According to r2SCAN, ordered Ta<sub>0.5</sub>Nb<sub>0.5</sub>C (R-3m, no. 166) has a heat of formation of -0.7 eV/atom. According to r2SCAN, a (110) slab of intermetallic CaCu<sub>10</sub>Zn<sub>2</sub> (Fmmm, no. 69) has a surface energy of 1.4 J/m². At the r2SCAN+rVV10 level, V<sub>3</sub>SCl<sub>7</sub> (P3m1, no. 156) shows an energy barrier for interlayer sliding of 1.40 meV/Å^2 and an interlayer sliding barrier (at the harder gap if there are two) of 1.40 meV/Å^2. At the r2SCAN level, ordered In<sub>0.75</sub>Ga<sub>0.25</sub>P (P-43m, no. 215) shows a density of 4.60 g cm⁻³, an energy relative to competing phases of 19 meV atom⁻¹ and an E<sub>coh</sub> of 3.34 eV/atom. According to rev-vdW-DF2, alpha-CsHF<sub>2</sub> (I4/mcm, no. 140) has a heat of formation of -2.3 eV/atom. In the lab, it shows a formation enthalpy of -2.394 eV/atom (298.15 K, evaluated thermochemical table). According to the Boltzmann equation for a metal (on r2SCAN's electron-phonon coupling, with PBEsol's spin-orbit correction), intermetallic HfIrAl<sub>5</sub> (P4/mmm, no. 123) has a conduction-electron mean free path at 300 K calculated with r2SCAN plus any correction for spin-orbit interaction of 9.2 nm, a phonon-limited electrical resistivity at 300 K of 16.56 μΩ·cm, a ρ(300 K) for 8 nm × 8 nm wire (r2SCAN, SOC-corrected where applicable) of 25.2 μΩ·cm, a Drude momentum relaxation time of electrons at 300 K in r2SCAN, with any spin-orbit coupling correction included of 10.9 fs, a ρ<sub>max</sub>/ρ<sub>min</sub> over directions (r2SCAN, SOC-corrected where applicable) of 1.93 and a r2SCAN electron-phonon resistivity at 300 K in the lowest-resistivity direction, including any SOC correction of 13.91 μΩ·cm. At the HSE06 level, 4H-SiC (P6<sub>3</sub>mc, no. 186) shows an average volume per atom of 10 Å3/atom. In the lab, SiC (27-layer polytype, R3m) shows a volume of 10.34 Å³/atom (diffraction). At the r2SCAN level, a (011) slab of CrP<sub>2</sub>O<sub>7</sub> (P2<sub>1</sub>, no. 4) (remark: may be polar) shows a surface energy of 0.7 J/m². According to HSE06, BaGa<sub>2</sub>SiSe<sub>6</sub> (P1, no. 1) has a calculated smallest valence-to-conduction band separation at the same k-point of 3.29 eV and a calculated E<sub>gap</sub> with SO coupling of 3.07 eV. Experimentally, BaGa2SiSe6 (alloy, R3) has a band gap of 2.88 eV. At the r2SCAN level, intermetallic Ti<sub>4</sub>V<sub>3</sub> (P2<sub>1</sub>/m, no. 11) shows a magnetic moment of 0.0 Bohr magnetons per atom. At the r2SCAN, for the best-conducting or the mean polarisation level, the thallium tin telluride TlSn<sub>3</sub>Te<sub>4</sub> (Cmmm, no. 65) (remark: above a zero of ε1 at 0.79 eV that is too damped to count) shows a lowest plasmon energy ħω_p (highest-conductivity or averaged polarization) of 14.52 eV. According to r2SCAN, melilite-type Ca<sub>2</sub>BeSi<sub>2</sub>O<sub>7</sub> has a calculated smallest valence-to-conduction band separation at the same k-point of 6.06 eV. According to Boltzmann equation in r2SCAN+U, NiRhTeO<sub>6</sub> (P4<sub>2</sub>nm, no. 102) has a proportion of κ<sub>lat</sub> due to intermode phonon tunnelling at 300 K (Boltzmann transport, r²SCAN+U) of 1.09 % and a r2SCAN+U average phonon linewidth-to-frequency ratio at 300 K of 0.8 %. According to r2SCAN+U+rVV10, the yttrium molybdenum oxide YMoO<sub>3</sub> (Pnma, no. 62) has a lowest optic-mode frequency ω<sub>opt</sub>,min of 66 cm-1. At the r2SCAN level, Sr2Au3Sb (Fmmm) shows a heat of formation of -0.9 eV/atom. According to r2SCAN+rVV10, BiSb<sub>3</sub>Te<sub>3</sub> (R-3m, no. 166) (remark: without scattering by electrons; metallic, and in good metals electrons carry most of the heat; the lattice part leaves out scattering by electrons, so may be too high) has an isotope-pure κ<sub>ph</sub> at T = 300 K, averaged over directions (BTE, r2SCAN) of 1.51 W m-1 K-1. At the r2SCAN with independent particles and HSE06's gap, where absorption reaches 1 per μm level, Mg2RuH6 (Fm-3m) (remark: 0.88 eV above the gap) shows a photon energy at which the absorption coefficient reaches 1 μm⁻¹ of 5.42 eV. At the r2SCAN level, La<sub>4</sub>P<sub>3</sub>Br (Cmmm, no. 65) shows a magnetic moment of 0.0 Bohr magnetons per atom. At the r2SCAN level, the erbium manganese germanide ErMn<sub>2</sub>Ge<sub>2</sub> (I4/mmm, no. 139) shows a bulk modulus B of 87 GPa. At the the Wannier-Mott model (on r2SCAN's masses and permittivity) level, the mercury gallium selenide HgGa<sub>2</sub>Se<sub>2</sub> (R-3m, no. 166) shows a Wannier-Mott exciton binding energy of 0.0243 eV and an exciton Bohr radius (Wannier-Mott model) of 40.6 Å. At the r2SCAN level, the (10-11) surface of BaAgAs (P63/mmc) shows a surface energy of 0.7 J/m². At the r2SCAN+rVV10, for the best-conducting or the mean polarisation level, Y2In (P63/mmc) (remark: above a zero of ε1 at 0.28 eV that is too damped to count) shows a lowest plasmon energy ħω_p (highest-conductivity or averaged polarization) of 12.76 eV. At the Meep, on r2SCAN with the gap of HSE06 level, NaBC (P63/mmc) shows a WGP ER (λ = 248 nm) of 17.2 dB and a transmittance of the wire-grid polariser at a wavelength of 248 nm of 43 %. At the HSE06 level, ScNbO<sub>2</sub>(SeO<sub>3</sub>)<sub>2</sub> (P2<sub>1</sub>/c, no. 14) shows a heat of formation of -1.9 eV/atom.